First-principles data

Sc₇GaN₈ in Cmmm, #65
functional: PET-OMAD-S (machine-learned potential)
bulk modulus: 191 GPa

Mg₂HfSiO₆ in R3, #146
functional: SevenNet-0 (machine-learned potential)
formation energy per atom: -2.9 eV atom⁻¹

Ge₃Si₃N₈ in R3, #146
functional: MACE-MPA-0+D3(BJ) (machine-learned potential)
shear modulus (VRH average): 119.0 GPa
E_VRH: 303.3 GPa
elastic stiffness c11: 410.1 GPa
elastic stiffness c12: 145.1 GPa
elastic stiffness c13: 116.0 GPa
elastic stiffness c33: 444.2 GPa

bcc In
functional: PBE+D3
DOS near E_F (about ±0.2 eV): 0.479 states/eV per atom
mean Fermi velocity ⟨v_F⟩: 14.13 10⁵ m/s
elastic stiffness c11: 35.73 GPa
elastic stiffness c12: 37.26 GPa
elastic stiffness c44: 9.66 GPa

Mg₂Hg₃O₅ in Imm2, #44
functional: r2SCAN
remark: doubtful
orientationally averaged effective hole mass (harmonic average): 2.332 m_e

NaLiNb₂O₆ in R3, #146
functional: PBE
length of lattice vector a: 5.393 Å
lattice parameter c: 14.01 Å
ρ: 4.402 g/cm³
mean nearest-neighbour distance: 1.960 Å
minimum distance from O to its nearest neighbors: 1.885 Å
longest center-to-vertex distance in the O coordination polyhedron: 1.886 Å

BiScO3 in R3c
functional: MS2
theoretical band-gap energy: 3.2 eV

Ni₂Cu₅ in C2/m, #12
functional: PW91
average volume per atom: 12 Å³/atom

Pb₃Hg₃Zn₂Se₈ in Cmm2, #35
functional: PBE
orientationally averaged effective hole mass (harmonic average): 0.656 m_e

La₃InC in Pm3̄m, #221
functional: MACE-MPA-0 (machine-learned potential)
average volume per atom: 28 Å³/atom

HfTa₃Cr₂C₆ in C2, #5, ferromagnetic
functional: PBE
DOS near E_F (about ±0.4 eV): 0.417 states/eV per atom
spin polarization around the Fermi energy: 29.45 %
maximum spin magnetic moment on a single atom: 1.959 μB

Zn3WN4 in Pmn21, -2.4% biaxial strain in the (100) plane
functional: PBEsol
remark: doubtful
electron effective mass m*: 1.43 m_e

SiGe in P3m1, #156, [0001] axis strained uniaxially by +1%
functional: PBEsol
E_strained − E_unstrained: 1.058 meV per atom
stress along the uniaxial loading direction (positive for tension): 1.577 GPa

Mo4S3Se4Te in Cm, +1.6% uniaxial strain along [010]
functional: PET-MAD-S 1.6+D3(BJ) (machine-learned potential)
E_strained − E_unstrained: 2.652 meV per atom
stress along the uniaxial loading direction (positive for tension): 2.578 GPa

Na₃SbS₄ in I4̄3m, #217, [111] axis strained uniaxially by +2%
functional: MACE-MPA-0+D3(BJ) (machine-learned potential)
average volume per atom: 22 Å³/atom
experiment: unstrained Na3SbS4 (P-421c): volume 23.39 Å³/atom (diffraction)

BiSbS3 in C2
functional: PBEsol
remark: doubtful: it relaxed to a cell whose proportions differ from the given one's by over 8%
average volume per atom: 24 Å³/atom

MgHg₃Zn₄S₈ in Pm, #6, [100] axis strained uniaxially by +0.75%
functional: PBEsol
average volume per atom: 22 Å³/atom

hexagonal VSi₂, [112̄0] axis strained uniaxially by -1.5%
functional: LDA
DOS near E_F (about ±0.2 eV): 0.586 states/eV per atom

tetragonal BaTiO₃
functional: PBE
lowest q = 0 optical phonon frequency ν_opt (minus sign if imaginary): -130.4 cm^-1
mean electronic dielectric constant ε_∞: 5.808
orientationally averaged refractive index in the long-wavelength limit: 2.410
double refraction (n_e − n_o): -0.213
experiment: electronic permittivity 5.8 (square of refractive index), refractive index 2.4 (average), size of the birefringence 0.073 (tetragonal, single crystal, 293 K, average of four crystals, optically negative)

TaSe₂, 2D sheet, -1% in-plane uniaxial strain perpendicular to the shortest lattice vector
functional: PBE
E_vac − E_F: 5.4 eV

In2SeS in P3m1
functional: WC
theoretical band-gap energy: 0.4 eV

AgAl in P2₁3, #198
functional: PBEsol
average volume per atom: 16 Å³/atom
experiment: AgAl (R-3m): volume 17.18 Å³/atom (diffraction)

NbTa₃Si₄ in Pmmm, #47
functional: PBEsol
average volume per atom: 15 Å³/atom

hexagonal CdTe
functional: r2SCAN
average volume per atom: 35 Å³/atom
experiment: CdTe (F-43m): volume 34.01 Å³/atom (diffraction)

Y2InN3 in P-3m1
functional: PBEsol
remark: doubtful
orientationally averaged effective hole mass (harmonic average): 0.560 m_e

Ge₃Si in P6̄m2, #187, [0001] axis strained uniaxially by -2%
functional: GFN1-xTB (tight binding)
E_strained − E_unstrained: 3.745 meV per atom
stress along the uniaxial loading direction (positive for tension): -2.489 GPa

BaSrHfPbO₆ in F4̄3m, #216
functional: r2SCAN
average volume per atom: 15 Å³/atom

GeSb2SeTe3, sheet
functional: r2SCAN
remark: doubtful
E_vac − E_CBM: 4.2 eV

ScAlB2N4 in P3m1
functional: SevenNet-0 (machine-learned potential)
formation energy per atom: -0.9 eV atom⁻¹

PdCu5Sn2 in Pm
functional: r2SCAN
DOS near E_F (about ±0.2 eV): 0.291 states/eV per atom

NbSeTe in P3m1, #156, (0001) in-plane biaxial strain of -2.4%
functional: PBE+D3(BJ)
strain along the (0001) plane normal: 1.510 %

Ba₃Y₂O₅F₂ in I4/mmm, #139
functional: SevenNet-0 (machine-learned potential)
bulk modulus: 85 GPa